Calculated properties

Crystal  Space group  Case  experimental value  Functional  Remark  ω_max(Γ) [cm⁻¹]
cesium silver hydride (CsAgH3)  I4/mmm  -  -  PET-OMat-S (machine-learned potential)  without LO-TO splitting  1674
lead oxide (PbO2)  C2/m  under uniaxial strain of +1% in the [010] direction  unstrained PbO2 (P42/mnm): highest zone-centre phonon = 653 cm⁻¹ (Raman)  r2SCAN  without LO-TO splitting  636
Ti3Te2  I4/mmm  -  -  rVV10  without LO-TO splitting  277
calcium zirconium oxide (Ca2ZrO4)  Pbam  -  -  r2SCAN  without LO-TO splitting  652
Ag4Cl3Br  I-42m  under uniaxial strain of -1.5% in the [001] direction  -  r2SCAN  without LO-TO splitting  194
magnesium mercury oxide (MgHgO2)  R-3m  -  -  LDA  without LO-TO splitting  682
scandium yttrium aluminum nitride (Sc2YAlN4)  P3m1  -  -  SevenNet-l3i5 (machine-learned potential)  without LO-TO splitting  677
MoSi2-type Ti2Pd  -  -  -  PBEsol  without LO-TO splitting  318
Ca2HgNSb  P4/mmm  -  -  HSE06  without LO-TO splitting  447
V6Al2C  Immm  -  -  PBEsol  without LO-TO splitting  749
scandium aluminum nitride (Sc2AlN3)  I4/mmm  P = 4.5 GPa  -  HSE06  without LO-TO splitting  763
strontium copper indium germanide (SrCuIn2Ge)  I4mm  in the unit cell of SrAuIn2Ge  -  PBEsol  without LO-TO splitting  188
Hf2NbSn  P4/mmm  -  -  PET-OMat-S (machine-learned potential)  without LO-TO splitting  188
platinum sulfide (PtS)  P42/m  under uniaxial strain of -1.5% in the [110] direction  -  GFN1-xTB (tight binding)  without LO-TO splitting  373
intermetallic Pd2AgZn  Fm-3m  P = 16 GPa  -  PBEsol  without LO-TO splitting  244
TiRh2Zn  Pmmm  -  -  HSE06  without LO-TO splitting  306
intermetallic NbPtGa  F-43m  -  -  vdW-DF3-opt1  without LO-TO splitting  212
intermetallic ZnRh2In  Fm-3m  in the unit cell of LiRh2In  -  r2SCAN  without LO-TO splitting  212
Zn8S3Se5  R3m  -  -  PBEsol  without LO-TO splitting  328
PbHgSnS3  P3m1  -  -  PET-OMat-S (machine-learned potential)  without LO-TO splitting  218
Ti2Mo2CN  Imm2  -  -  MACE-MPA-0 (machine-learned potential)  without LO-TO splitting  620
weberite-type La3TaO7  Cmcm  under uniaxial strain of +0.5% in the [100] direction  -  r2SCAN  without LO-TO splitting  845
titanium molybdenum tungsten carbide (Ti4MoWC4)  Pm  under biaxial strain of +0.75% in the (001) plane  -  PBEsol  without LO-TO splitting  699
In5P3As2  Imm2  -  -  PBEsol  without LO-TO splitting  327